{"compound": "monoclinic K3PaV2S6", "space_group": "C2/m", "method": "r2SCAN", "mean atomic volume [A^3/atom]": 22.7}
{"compound": "trigonal CaYRh2As2", "space_group": "P-3m1", "method": "r2SCAN", "mean atomic volume [A^3/atom]": 20.4}
{"compound": "orthorhombic Eu2InSbO7", "space_group": "Imma", "method": "r2SCAN", "mean atomic volume [A^3/atom]": 13.3}
{"compound": "triclinic C14H26N4O10", "space_group": "P-1", "method": "r2SCAN+rVV10", "mean atomic volume [A^3/atom]": 8.1}
{"compound": "orthorhombic Y6NiRu", "space_group": "Pmc2_1", "method": "r2SCAN", "mean atomic volume [A^3/atom]": 26.8}
{"compound": "orthorhombic ScTaRu", "space_group": "Cmcm", "method": "r2SCAN", "mean atomic volume [A^3/atom]": 17.3}
{"compound": "orthorhombic Mg8In3Ga2", "space_group": "Cmmm", "method": "r2SCAN", "mean atomic volume [A^3/atom]": 23.3}
{"compound": "hexagonal KGeAs", "space_group": "P6_3mc", "method": "r2SCAN+rVV10", "mean atomic volume [A^3/atom]": 26.8}
{"compound": "trigonal CsTmCdBr6", "space_group": "P312", "method": "r2SCAN+rVV10", "mean atomic volume [A^3/atom]": 39.0}
{"compound": "rhombohedral La2(SeO4)3 (lanthanum selenate)", "space_group": "R-3c", "method": "r2SCAN", "mean atomic volume [A^3/atom]": 22.0}
{"compound": "tetragonal SrMgAu5", "space_group": "I-4m2", "method": "r2SCAN", "mean atomic volume [A^3/atom]": 20.2}
{"compound": "Sr2AgGaF8", "space_group": "C2/m", "method": "r2SCAN", "mean atomic volume [A^3/atom]": 15.4}
{"compound": "rhombohedral Sr2Cu2Zn15", "space_group": "R-3m", "method": "r2SCAN", "mean atomic volume [A^3/atom]": 16.2}
{"compound": "Rh2Sn", "space_group": "Pnma", "method": "r2SCAN", "mean atomic volume [A^3/atom]": 15.7, "measured": "volume = 15.94 Å³/atom (diffraction)"}
{"compound": "hexagonal YSiB", "space_group": "P-6m2", "method": "r2SCAN", "mean atomic volume [A^3/atom]": 15.1}
{"compound": "monoclinic NaAu4Ga2", "space_group": "P2_1/c", "method": "r2SCAN", "mean atomic volume [A^3/atom]": 18.3, "measured": "volume = 18.04 Å³/atom (293 K, diffraction)"}